Computed values

PBEsol run on In2GaSb3 (Pm) finished: V/N = 32.6 Å3/atom
MACE-MPA-0 (machine-learned potential) run on O3 Sc2 (C2/m, monoclinic) finished: V/N = 12.4 Å3/atom [expt.: O3 Sc2 (Ia-3): volume = 11.80 Å³/atom (diffraction)]
MACE-MPA-0 (machine-learned potential) run on B1 In1 P2 (R3m, rhombohedral) finished: V/N = 18.3 Å3/atom
PET-OMAD-S (machine-learned potential) run on Ga1 In1 P1 Sb1 (P3m1, trigonal) finished: V/N = 26.8 Å3/atom
PET-OMat-S (machine-learned potential) run on ZnNiIn4O8 (F-43m) finished: V/N = 13.2 Å3/atom
PBEsol run on Al6 Hf1 Zr1 (I4mm, tetragonal) finished: V/N = 16.9 Å3/atom
PBE run on S3 Sb2 Y4 (P-6m2, hexagonal) finished: V/N = 27.5 Å3/atom
PBEsol run on Co1 Ge1 Ni1 Si1 (P2_1/m, monoclinic) finished: V/N = 12.3 Å3/atom
LDA run on Ca1 Sb2 Zn2 (P-3m1, trigonal) finished: V/N = 24.0 Å3/atom [expt.: volume = 25.50 Å³/atom (diffraction)]
PET-MAD-S 1.6 (machine-learned potential) run on In2GaAs3 (I-4m2) finished: V/N = 26.5 Å3/atom
MEAM (force field) run on α-Fe finished: V/N = 11.7 Å3/atom [expt.: volume = 11.64 Å³/atom (10 K, diffraction)]
MACE-MPA-0 (machine-learned potential) run on Zr4H7O (P-43m) finished: V/N = 9.6 Å3/atom